{"compound": "PoSe₂", "space_group": "C2/m", "method": "optB86b-vdW", "remark": "doubtful: it relaxed to a cell whose proportions differ from the given one's by over 8%", "mean atomic volume [Å^3/atom]": 28.2}
{"compound": "Ir₂PdGa₃", "space_group": "P4/mmm", "method": "MACE-MPA-0 (machine-learned potential)", "G_Hill [GPa]": 42.66, "Hill Young's modulus E_H [GPa]": 119.2, "C11 [GPa]": 277.3, "C12 [GPa]": 128.7, "C13 [GPa]": 181.8, "C33 [GPa]": 211.2}
{"compound": "MnCoNi₁₀", "space_group": "C2/m", "method": "r2SCAN", "average distance d_avg from Mn to the 12 nearest atoms [Å]": 2.489, "average distance d_avg from Co to the 12 nearest atoms [Å]": 2.471}
{"compound": "FrAsN₂", "space_group": "Fd3̄m", "method": "HSE06", "remark": "doubtful", "direction-averaged hole mass m_h (harmonic mean) [mₑ]": 0.933}
{"compound": "Cu₇Si", "space_group": "Fm3̄m", "method": "GFN1-xTB (tight binding)", "frequency of the lowest Γ-point optical mode (negative values denote imaginary frequencies) [cm-1]": 42.64}
{"compound": "BaSiF6", "space_group": "Fm-3m", "method": "PET-MAD-S 1.6+D3(BJ) (machine-learned potential)", "mean atomic volume [Å^3/atom]": 19.6, "experiment": "BaSiF6 (R-3m): volume = 13.08 Å³/atom (diffraction)"}
{"compound": "Sc₃NiCu₂", "space_group": "Cmmm", "system": "+3% (001) biaxial strain", "method": "r2SCAN", "remark": "doubtful", "ΔE vs. the undeformed cell [meV/atom]": 13.35}
{"compound": "Rb₂SiH₆", "space_group": "Fm3̄m", "method": "r2SCAN", "frequency of the lowest Γ-point optical mode (negative values denote imaginary frequencies) [cm-1]": 87.69}
{"compound": "CsKSe", "space_group": "R3̄m", "method": "PET-OMat-S (machine-learned potential)", "frequency of the lowest Γ-point optical mode (negative values denote imaginary frequencies) [cm-1]": 38.07}
{"compound": "Pb3InO", "space_group": "Pm-3m", "method": "r2SCAN", "mean atomic volume [Å^3/atom]": 25.5}
{"compound": "AgLiAl₂Se₄", "space_group": "I4̄", "method": "PBE0+SOC", "mean atomic volume [Å^3/atom]": 24.0}
{"compound": "MgLaCuZn", "space_group": "F-43m", "system": "on the lattice of MgScCuZn", "method": "HSE06", "theoretical E_g [eV]": 0.00}